Calculated properties

- La3Mg in Pm-3m: DFT-LDA bulk modulus 35 GPa
- tiemannite (HgSe): PBE+U bulk modulus 42 GPa [measured: bulk modulus = 53.8 GPa]
- Pb2ZrTiO6 in Pmm2: BLYP (remark: doubtful: it relaxed to a cell whose proportions differ from the given one's by over 8%) bulk modulus 57 GPa [measured: PbZr0.5Ti0.5O3 (alloy): bulk modulus = 76 GPa (ceramic, sample possibly porous)]
- Hf5Al2C3 in R-3m: PET-OMAD-S (machine-learned potential) bulk modulus 139 GPa
- TaWMo2Se8 in Pmm2: GFN1-xTB (tight binding) bulk modulus 51 GPa
- HfTaC2 in P4/mmm: PET-MAD-S 1.6 (machine-learned potential) bulk modulus 241 GPa
- VZr2N3 in P-3m1: PET-OMAD-S (machine-learned potential) bulk modulus 247 GPa
- ThSbSe in P4/nmm, on the lattice of ThSbTe: r2SCAN meta-GGA bulk modulus 48 GPa
- TiNbCo3Al3 in R-3m: MACE-MPA-0 (machine-learned potential) bulk modulus 140 GPa
- CaHgOS in P6_3mc: DFT-LDA bulk modulus 75 GPa
- Pd: r2SCAN meta-GGA bulk modulus 187 GPa [measured: bulk modulus = 182 GPa (293 K)]
- Pb6SSe2Te3 in C2/m: PET-OMAD-S (machine-learned potential) bulk modulus 46 GPa
- rhombohedral Sb2Se3: vdW-DF-cx bulk modulus 35 GPa [measured: Sb2Se3 (Pnma): bulk modulus = 32.7 GPa (powder, pressure-volume equation of state)]
- rock-salt MgTe: r2SCAN meta-GGA bulk modulus 51 GPa
- MnFeCo6 in P4/mmm: MEAM (force field) bulk modulus 200 GPa
- HfZr6VN8 in P2/m: PET-OMat-S (machine-learned potential) bulk modulus 237 GPa